DFT results

AgCuO2 [C2/m] was studied in PET-OMAD-S (machine-learned potential), where its volume equals 11.9 Å³ per atom. In experiments on AgCuO2 (R-3m), the volume is 12.39 Å³/atom (diffraction).
monoclinic Hf1 O8 Ti1 Zr2 [Pm, No. 6] was studied in GLLB-SC, where its mean electron mass equals 1.67 electron masses.
tetragonal ordered Mg₀.₅Zn₀.₅Se [P4̄m2, No. 115] (+1% (100) biaxial strain) was studied in HSE06@PBE, where its computed smallest direct gap equals 2.536 eV.
monoclinic Al1 Cu2 Ga1 O4 [P2/m, No. 10] (at a pressure of 2.5 GPa) was studied in PBE+D3 (remark: doubtful), where its hole mass (harmonic mean over directions) equals 1.092 m_e.
rhombohedral Bi2 Fe1 Ni1 O6 [R3, No. 146] (uniaxial strain ε = +1.5% along [0001]) was studied in PBEsol, where its mean transverse strain equals -0.345 %.
In3AlN4 [Pm] (-2% uniaxial strain along [100]) was studied in PBEsol, where its mean electron mass equals 0.08 electron masses.
Pt2Mo-type MoNi₂ (+1% (001) biaxial strain) was studied in PBE, where its volume equals 12.4 Å³ per atom.
Within MACE-MPA-0 (machine-learned potential), TiCrAlC [P-3m1] (P3m1 order with 17% unlike pairs) is found to have a shear modulus (Hill average) of 99.53 GPa, a Young's modulus (Hill average) of 245.1 GPa, a highest zone-centre vibration of the computed cell of 611.3 cm⁻¹, an energy relative to the P63mc order of 34.57 meV/atom, a Poisson's ratio (Hill average) of 0.231 and a longitudinal speed of sound in a polycrystal of 7.824 km/s.
monoclinic Al1 Ga2 N4 Y1 [Pm, No. 6] (uniaxial strain ε = +0.8% along [100]) was studied in PBEsol, where its computed smallest direct gap equals 1.870 eV.
orthorhombic N2 O1 Ti2 [Cmc2₁, No. 36] was studied in SevenNet-0 (machine-learned potential), where its bulk modulus equals 43 GPa.
Within PBE, rhombohedral magnesium metagermanate (MgGeO₃) [R3m, No. 160] (remark: doubtful) is found to have a density of states within about 0.2 eV of the Fermi level of 0.075 states/eV per atom.
tetragonal F4 H4 N1 Sc1 [I4/mcm, No. 140] (at a pressure of 4 GPa) was studied in LDA, where its mean electron mass equals 0.57 electron masses.
cubic palladium monosilicide (PdSi) [P2₁3, No. 198] was studied in SevenNet-0 (machine-learned potential), where its energy of formation equals -0.49 eV per atom. In the lab, PdSi (Pnma) shows a formation enthalpy of -57.8 kJ/mol.
Within PBE, a freestanding sheet of Ge1 S6 Ta1 V1 (in-plane uniaxial ε = +3%, ⊥ shortest lattice translation) is found to have an energy relative to the unstrained cell of 6.146 meV/atom and a uniaxial stress, positive in tension of 1.878 N/m.
orthorhombic Au2 N3 P1 Rb2 Zr2 [Fmm2, No. 42] (at the lattice parameters of Rb₂Au₂Ti₂PN₃) was studied in PBEsol, where its mean distance to the nearest neighbour equals 2.186 Å and its mean distance from the Zr site to its 3 nearest neighbours equals 2.015 Å.
cubic platinum monogermanide (PtGe) [F4̄3m, No. 216] was studied in PET-MAD-S 1.6 (machine-learned potential), where its volume equals 21.6 Å³ per atom. As measured, PtGe (Pnma) has a volume of 16.14 Å³/atom (diffraction).